Calculated properties

formula & space group & case & method & remark & formation energy per atom [eV/atom] & experimental value \\
\hline
GeSb2Se4 & R3m & sheet, 1 layer & AM05 & doubtful: it includes the strain energy of another functional's geometry & -0.26 & - \\
monoclinic TaGeSi & Cm, #8 & - & MACE-MPA-0 (machine-learned potential) & - & -0.28 & - \\
monoclinic Li₂GeSe₃ & Cc, #9 & - & AM05 & doubtful: it includes the strain energy of another functional's geometry & -0.76 & - \\
orthorhombic TiWAl₃Sn & Fdd2, #43 & - & PBEsol+SOC & doubtful: it includes the strain energy of another functional's geometry & 0.05 & - \\
monoclinic W₂MoGeSi₅ & Cm, #8 & - & PBEsol & - & -0.42 & - \\
orthorhombic SrSnS₃ & Pnma, #62 & - & r²SCAN & - & -1.32 & - \\
Al2In2Sb3As & Cmm2 & - & r²SCAN & doubtful: it includes the strain energy of another functional's geometry & -0.30 & - \\
rhombohedral Ge₂MoCrTe₆ & R3, #146 & 2D sheet, 1 layer & SevenNet-l3i5 (machine-learned potential) & doubtful: it includes the strain energy of another functional's geometry & -0.14 & - \\
orthorhombic FeTeS & Pmn2₁, #31 & - & PBEsol & - & -0.36 & - \\
Cs2ZrPAs & Immm & - & PBE & - & -0.28 & - \\
RuCoAl4 & R-3m & - & PET-OMat-S (machine-learned potential) & - & -0.31 & - \\
K2NaAlF6 & Fm-3m & - & r2SCAN+D3(BJ)-ATM & - & -3.50 & - \\
tetradymite-type Sb2SeTe2 & R-3m & sheet, 1 layer & PET-OMAD-S+D3(BJ) (machine-learned potential) & - & -0.05 & - \\
rhombohedral Bi₂Se₃ & R-3m, #166 & - & r2SCAN+rVV10 & doubtful: it includes the strain energy of another functional's geometry & -0.43 & formation enthalpy = -33.45 kcal/mol (298 K, thermochemical measurement) \\
Al4C2Si & R-3m & - & r²SCAN & doubtful: it includes the strain energy of another functional's geometry & -0.05 & - \\
rhombohedral Cd₂HfZrO₆ & R3, #146 & - & r²SCAN & doubtful: it includes the strain energy of another functional's geometry & -2.80 & - \\
tetragonal Na₂TaNbO₆ & P4/mmm, #123 & - & PBEsol & - & -2.65 & - \\
monoclinic Hf₃GeO₈ & C2/m, #12 & - & r²SCAN & doubtful: it includes the strain energy of another functional's geometry & -3.33 & - \\
Rb2PtI6 & Fm-3m & - & r²SCAN & - & -1.08 & - \\
YBi₃O₄Cl₄ & - & 2D sheet & MACE-MPA-0 (machine-learned potential) & - & -1.87 & - \\
orthorhombic Ta₂NbRu₉ & Cmmm, #65 & - & WC & doubtful: it includes the strain energy of another functional's geometry & -0.16 & - \\
monoclinic BiSbTe₃ & P2₁/m, #11 & - & LDA & doubtful: it includes the strain energy of another functional's geometry & -0.16 & - \\
BiScSb₂Se₂Te₄ & - & 2D sheet & LDA & doubtful: it includes the strain energy of another functional's geometry & -0.42 & - \\
monoclinic Cu₃Al₂InO₆ & C2/m, #12 & - & MACE-MPA-0 (machine-learned potential) & - & -1.86 & - \\
Sc2GaAl3N6 & C2/m & - & r²SCAN & doubtful: it includes the strain energy of another functional's geometry & -1.37 & - \\
monoclinic SnSSe & P2₁/m, #11 & 2D sheet, 1 layer & PET-OMAD-S+D3(BJ) (machine-learned potential) & - & -0.34 & - \\
cubic HgTe & F-43m, #216 & - & PBE & doubtful: it includes the strain energy of another functional's geometry & -0.14 & formation enthalpy = -7.6 kcal/mol (298 K) \\
M'-type YTaO₄ & - & - & r²SCAN & doubtful: it includes the strain energy of another functional's geometry & -3.60 & formation enthalpy = -2067 kJ/mol, or -3.571 eV/atom (M' monoclinic, powder, 298 K, oxide melt solution calorimetry with literature oxide enthalpies) \\
LiBi4Sb4InTe14 & P2/m & - & PBE+D3(BJ) & - & -0.24 & - \\
rhombohedral La₄Al₃GaO₁₂ & R-3, #148 & - & PBE+D3(BJ) & doubtful: it includes the strain energy of another functional's geometry & -3.27 & - \\
monoclinic ZrTiSeS₅ & Pm, #6 & - & vdW-DF-cx & doubtful: it includes the strain energy of another functional's geometry & -1.24 & - \\
orthorhombic MoRuN₂ & Pnnm, #58 & - & PBE & - & 0.10 & - \\